First-principles data

Q: What does PET-OMat-S (machine-learned potential) give for GaB3As2BiSb [Cm]?
A: The atomic volume is 19.4 A^3/atom.

Q: What does PET-MAD-S 1.6+D3(BJ) (machine-learned potential) give for Bi1 Br6 Li2 Na1 [R-3, #148]?
A: The atomic volume is 28.1 A^3/atom.

Task: estimate the GAM result for Ag1 Al1 Ta1 [Imma, #74].
Answer: atomic volume 16.6 A^3/atom

Q: What does PET-OMat-S (machine-learned potential) give for Ba3 O9 Sr1 Ta2 [P-3m1, #164]?
A: The atomic volume is 16.0 A^3/atom.
Experimentally, Ba3 O9 Sr1 Ta2 (P63/mmc) has a volume of 16.34 Å³/atom (diffraction).

Q: What does rVV10 give for ordered AlSBr₀.₅I₀.₅ [Pmm2, #25]?
A: The atomic volume is 24.7 A^3/atom.

Task: estimate the r2SCAN meta-GGA result for Al1 Cu1 In4 Se8 [P-42m, #111].
Answer: atomic volume 27.5 A^3/atom

Task: estimate the MACE-MPA-0 (machine-learned potential) result for ordered Mg₀.₂Cd₀.₈S₀.₄Te₀.₆ [R3m, #160].
Answer: atomic volume 32.0 A^3/atom

Q: What does r2SCAN meta-GGA give for dinickel germanide [P6₃/mmc, #194]?
A: The atomic volume is 11.5 A^3/atom.

Q: What does HISS give for Co1 Mg1 Sb1 [F-43m, #216]?
A: The atomic volume is 17.5 A^3/atom.

Q: What does PBEsol+D3 give for B1 aluminum nitride (biaxially strained by -1% in the (110) plane)?
A: The atomic volume is 8.1 A^3/atom.
As measured, unstrained AlN (P63mc) has a volume of 10.43 Å³/atom (diffraction).

Q: What does TPSS give for Au3Cu [P4/mmm]?
A: The atomic volume is 16.0 A^3/atom.
When Au3Cu (Pm-3m) is measured, the volume is 15.58 Å³/atom (diffraction).

Task: estimate the r²SCAN+rVV10 result for ordered Zr₀.₅Ti₀.₅Si [Pmn2₁, #31].
Answer: atomic volume 16.1 A^3/atom